Calculated properties

According to r2SCAN, from the optical spectrum, tetragonal Sc<sub>4</sub>NbOs<sub>4</sub>Rh [P4/m] has an intraband plasma frequency of 5.61 eV.
According to r2SCAN, MgAl2SiP4 [I-4] (temperature: 300) has a lattice thermal conductivity along the most conductive direction at room temperature (BTE, r2SCAN) of 46.52 W/m·K, a Tr(κ<sub>L</sub>)/3 of the isotopically pure material at room temperature (BTE, r2SCAN functional) of 45.27 W/m·K, a four-phonon scattering rate of heat-carrying phonons normalized to their total rate at room temperature (Boltzmann equation, r2SCAN functional) of 6.6 %, a r2SCAN BTE mean free path Λ<sub>50</sub> at 50% thermal conductivity accumulation at room temperature of 235.0 nm, a lattice thermal conductivity along the a axis at room temperature from the Boltzmann transport equation with r2SCAN of 46.52 W/m·K and a b-axis lattice thermal conductivity at room temperature from the Boltzmann transport equation with r2SCAN of 46.52 W/m·K.
At the r2SCAN level, orthorhombic strontium metaborate [Pbca] shows a magnetic moment of 0.00 μB per atom.
At the r2SCAN+rVV10 level, rhombohedral La<sub>2</sub>Ge<sub>2</sub>Te [R-3m] shows a shear modulus of 25 GPa and an E of 67 GPa.
At the r2SCAN level, trigonal Au<sub>5</sub>Sb<sub>7</sub> [P-3m1] shows an atomic volume of 24.8 Å^3/atom.
At the r2SCAN level, tetragonal BeAl<sub>2</sub>GeN<sub>4</sub> [I-42m] shows a bulk modulus of 206 GPa.
According to G0W0 from r2SCAN, NbO2 [P21/c] (start: r²SCAN) has a hot-electron lifetime at 2 eV (G0W0) of 0.9 fs, an inelastic mean free path (IMFP) of 2 eV electrons from G₀W₀ of 0.2 nm and an inelastic mean free path (IMFP) of 5 eV electrons from G₀W₀ of 0.3 nm.
Experiment gives SiP (Cmc21) a volume of 20.64 Å³/atom (293 K, diffraction). At the r2SCAN level, trigonal silicon monophosphide [P-3m1] shows an atomic volume of 21.7 Å^3/atom.
At the HSEsol level, MgCd3Si4P8 [C2] shows an atomic volume of 20.7 Å^3/atom.
At the HSE06 level, monoclinic Cs<sub>6</sub>Rb<sub>2</sub>HfSnO<sub>8</sub> [Pc] shows a theoretical bandgap of 3.99 eV.
At the r2SCAN+rVV10 level, trigonal ordered Mg<sub>0.5</sub>Cd<sub>0.5</sub>S [P3m1] shows a magnetic moment of 0.00 μB per atom.
At the HSE06 level, rhombohedral ZnGa<sub>3</sub>ON<sub>3</sub> [R3m] shows a smallest vertical energy difference, up to 5 eV, between the electron band and the next band near the conduction band edge in HSE06 of 2.28 eV.
At the Boltzmann equation in PET-MAD, on a structure that the potential relaxed and DFT didn't level, monoclinic NaAcO<sub>2</sub> [P2<sub>1</sub>/c] (temperature: 300) shows a coherence fraction κ<sub>C</sub>/κ<sub>L</sub> at room temperature (MLIP, BTE) of 37.00 %, a proportion of heat-carrying phonon scattering due to 4-phonon interactions at room temperature (Peierls-Boltzmann equation, machine-learning force field) of 16.0 %, a phonon MFP at 50% of cumulative κ<sub>L</sub> at room temperature from the Boltzmann transport equation with an MLIP of 4.2 nm, a lattice thermal conductivity along the a axis at room temperature from the Boltzmann transport equation with a machine learning interatomic potential of 1.18 W/m·K, a κ<sub>ph</sub>,b (300 K, MLIP + BTE) of 0.91 W/m·K and a phonon thermal conductivity along the c axis at room temperature from the BTE with an ML potential of 1.33 W/m·K.
According to r2SCAN+U, the rhombohedral Mg<sub>4</sub>VO<sub>5</sub>(0001) surface [R-3m] has a surface formation energy of 2.28 J m-2.
According to r2SCAN, Ba2YbSc2S6 [C2/c] has an enthalpy of formation of -2.31 eV atom⁻¹.
According to r2SCAN+rVV10, MgAl2SnSb4 [I-4] (temperature: 300) has a κ<sub>L</sub>,c(300 K) from DFT (r2SCAN) + phonon BTE of 13.01 W/m·K.
According to r2SCAN, cubic Lu<sub>4</sub>Cu<sub>3</sub>ZnSn<sub>4</sub> [P-43m] has a magnetic moment of 0.00 μB per atom.
According to r2SCAN, SrAg6Al4Ge2O12 [C2/m] has an enthalpy of formation of -2.06 eV atom⁻¹.
At the r2SCAN+U level, langbeinite-type Tl<sub>2</sub>Ni<sub>2</sub>(SO<sub>4</sub>)<sub>3</sub> (remark: the magnetic order is undecided) shows a maximum local magnetic moment of 1.76 μB, a spontaneous magnetization of 0.00 T and a lowest energy among non-FM spin configurations, referenced to FM of -2 meV per magnetic atom.
Experiment gives CuGeO3 (Pmma) a bulk modulus of 39.5 GPa (orthorhombic, hydrostatic pressure medium, high-pressure X-ray diffraction). At the r2SCAN+U+rVV10 level, orthorhombic copper metagermanate [Pmma] shows a bulk modulus of 66 GPa.
According to the Bethe-Salpeter equation for an X-ray absorption spectrum (on r2SCAN's bands), Mg3Nb6O11 [P-3m1] (remark: at one of O's 3 sites) has a σ<sub>abs</sub> at the first O K-edge XAS peak (BSE) of 0.68 Mb.
At the r2SCAN level, tetragonal IrZnTl<sub>2</sub> [P4<sub>2</sub>/mnm] shows an atomic volume of 22.3 Å^3/atom.
At the HSE06 level, orthorhombic CuSbTeSe [Pnma] shows a theoretical smallest direct gap of 1.30 eV, a bandgap calculated with spin–orbit coupling (SOC) of 1.03 eV, a theoretical density of 6.04 g/cm^3 and an energy above the convex hull of competing phases of -2 meV/atom.
At the PBEsol level, tetragonal Ba<sub>4</sub>ScO<sub>4</sub> [I4/m] shows a magnetic moment of 0.00 μB per atom.
At the HSE06 level, rhombohedral BaThP<sub>2</sub> [R-3m] shows a theoretical bandgap of 0.81 eV.
At the anisotropic Eliashberg theory in r2SCAN level, trigonal Al<sub>3</sub>Ti<sub>4</sub>N<sub>7</sub> [P3m1] (spin-orbit: if heavy) shows a T<sub>c</sub> (anisotropic Eliashberg, r2SCAN, any SOC correction included) of 19.6 K.
At the r2SCAN level, rhombohedral AlV<sub>2</sub>N<sub>3</sub> [R-3m] shows an enthalpy of formation of -1.32 eV atom⁻¹.
According to r2SCAN, orthorhombic CuAl<sub>3</sub>Sb<sub>2</sub>Te<sub>2</sub> [Pmc2<sub>1</sub>] has an enthalpy of formation of -0.34 eV atom⁻¹.
According to r2SCAN+rVV10, tetragonal MgZnGe<sub>2</sub>P<sub>4</sub> [I-4] has a bulk modulus of 79 GPa.
According to r2SCAN+D4, monoclinic ZrTe<sub>2</sub>S [P2<sub>1</sub>/m] has a magnetic moment of 0.00 μB per atom.
According to Boltzmann equation in the hybrid HSE06, monoclinic KCaWReO<sub>8</sub> [P2/c] has a relative coherence contribution to the lattice thermal conductivity at room temperature (BTE, HSE06) of 50.38 % and a mean ratio of phonon linewidth to phonon frequency at room temperature from the Boltzmann equation with HSE06 force constants of 7.09 %.
In the lab, WO3 (P21/c) shows a band gap of 2.6 eV. According to HSE06, monoclinic tungstia [P2<sub>1</sub>/c] has a theoretical bandgap of 2.93 eV.